DFT results

- Cr2 Ir1 Mn1 N1 (Pmm2): r2SCAN average volume per atom 12.0 Å3/atom
- B2 Mo1 Ti2 (P4/mbm): r2SCAN average volume per atom 11.4 Å3/atom
- Al3 Co1 Cu1 Hf3 Rh1 (P-6): r2SCAN average volume per atom 16.1 Å3/atom
- FeB-type YNi (Pnma): r2SCAN average volume per atom 20.1 Å3/atom; vs measured: volume 20.34 Å³/atom (diffraction)
- Fe1 Ni1 P1 (P4/nmm): r2SCAN average volume per atom 11.4 Å3/atom
- Rb2NaTiCl6 (C2/m): r²SCAN+U+rVV10 average volume per atom 27.4 Å3/atom
- Ca8Y (I4/mmm): r2SCAN average volume per atom 41.8 Å3/atom
- Cu1 La2 Pd3 Sb4 (P-4m2): r2SCAN average volume per atom 22.7 Å3/atom
- Ca1 Se2 Sr1 (P6_3/mmc): r²SCAN+rVV10 average volume per atom 28.1 Å3/atom
- Ir4 Mn1 Si3 Zr2 (P-4m2): r2SCAN average volume per atom 15.8 Å3/atom
- Co1 Pt5 V4 (Pmmm): r2SCAN average volume per atom 14.1 Å3/atom
- Cr1 Fe2 Ni1 (I-4m2): r2SCAN average volume per atom 11.7 Å3/atom
- C8H5NO6 (C2/c): r²SCAN+rVV10 average volume per atom 10.4 Å3/atom; vs measured: volume 10.83 Å³/atom (150 K, diffraction)
- Pb(SH)Br (C2/m): r²SCAN+rVV10 average volume per atom 23.4 Å3/atom
- Ca3Ge(SO4)2(OH)6·3H2O (P6_3/mmc): r2SCAN average volume per atom 9.6 Å3/atom; vs measured: volume 9.71 Å³/atom (296 K, diffraction)
- Ge1 La1 Rh1 Si2 (I4mm): r2SCAN average volume per atom 18.6 Å3/atom
- SrCaCuAs2 (Cmc21): r2SCAN average volume per atom 24.4 Å3/atom
- As1 Fe1 O6 Ti1 (P-31c): r²SCAN+U average volume per atom 10.0 Å3/atom
- Br8 Rb6 Sr1 (R-3): r²SCAN+rVV10 average volume per atom 38.4 Å3/atom
- Al1 La1 Rh1 (Pnma): r2SCAN average volume per atom 21.0 Å3/atom
- C1 N2 Ra1 (R-3m): r2SCAN average volume per atom 22.1 Å3/atom
- Sn1 Ti1 Zn2 (P4/mmm): r2SCAN average volume per atom 16.6 Å3/atom
- Sr4Rh3O10 (I4/mmm): r2SCAN average volume per atom 12.8 Å3/atom
- Na3Sc3TeSe8 (R-3m): r²SCAN+rVV10 average volume per atom 24.3 Å3/atom